DFT results

## Se [P3121], +1.5% (0001) biaxial strain
PET-MAD-S 1.6+D3(BJ) (machine-learned potential) results
remark: doubtful: it relaxed to a cell whose proportions differ from the given one's by over 8%
volume: 28.3 Å³ per atom
experiment: unstrained Se (P3221): volume = 27.10 Å³/atom (diffraction)

## PrNi2C2 [Fddd]
DFT (PBE) results
lattice constant a: 5.881 Å
lattice constant b: 9.014 Å
lattice constant c: 9.203 Å

## Ti2CrB2 [P4/mbm]
DFT (PBE) results
lowest optical phonon at the zone centre (negative if imaginary): 179.4 cm⁻¹

## La3Sn [Pm-3m]
WC results
density of states within about 0.2 eV of the Fermi level: 1.366 states/eV per atom
mean Fermi velocity: 3.100 10⁵ m/s

## TlGaSSe, 2D sheet
r²SCAN+D3(BJ) results
remark: doubtful
ionization potential: 5.94 eV

## HfZrO4 [Cmmm]
PBE0@PBE results
computed smallest direct gap: 6.430 eV

## HfNbSi4 [Amm2]
PET-MAD-S 1.6 (machine-learned potential) results
volume: 15.4 Å³ per atom

## Ta3AlC2 [P63/mmc], -0.75% biaxial strain in the (10-10) plane
optB88-vdW results
density of states within about 0.4 eV of the Fermi level: 0.200 states/eV per atom

## Si8C7Ge [P3m1], at 2 gigapascals
DFT-LDA results
density of states within about 0.4 eV of the Fermi level: 0.109 states/eV per atom

## Ca2PtZn [Amm2], under uniaxial strain of -0.8% in the [010] direction
DFT (PBE) results
density of states within about 0.2 eV of the Fermi level: 0.568 states/eV per atom
mean Fermi velocity: 4.817 10⁵ m/s
energy relative to the unstrained cell: 0.259 meV/atom
uniaxial stress, positive in tension: -0.254 GPa

## Hf2ZrTaSe8, 2D sheet, -1% in-plane uniaxial strain perpendicular to the shortest lattice vector
DFT (PBEsol) results
lattice constant a: 3.642 Å
lattice constant b: 12.49 Å
mean distance to the nearest neighbour: 2.619 Å
height between the outermost atoms: 3.248 Å
shortest distance from Ta to its first shell of neighbours: 2.583 Å
longest distance from Ta to its first shell of neighbours: 2.601 Å

## ordered Hg0.5Zn0.5S [R3m], at 4 gigapascals
Stillinger-Weber (force field) results
remark: without LO-TO splitting
top optical phonon: 472 cm⁻¹

## α-quartz SiO2 [P3221], at 3 GPa
DFT (PBEsol) results
lattice constant a: 4.816 Å
lattice constant c: 5.344 Å
density: 2.788 g/cm³
mean distance to the nearest neighbour: 1.618 Å
shortest distance from O to its first shell of neighbours: 1.618 Å
longest distance from O to its first shell of neighbours: 1.624 Å
experiment: SiO2 (quartz (low, below 573 C), P3121) at ambient pressure: a = 4.913, c = 5.404 Å; SiO2 (α-quartz (low quartz), P3121) at ambient pressure: density = 2.65 g/cm³

## Cd3SeTe2 [P-6m2]
DFT (PBEsol) results
density of states within about 0.2 eV of the Fermi level: 0.331 states/eV per atom

## Mg2HgZnO4 [P4/mmm], +1.5% biaxial strain in the (100) plane
MACE-MPA-0 (machine-learned potential) results
volume: 11.7 Å³ per atom

## ordered AlSe0.5S0.5 [P-6m2]
PET-OMAD-S+D3(BJ) (machine-learned potential) results
elastic constant C44: 13.73 GPa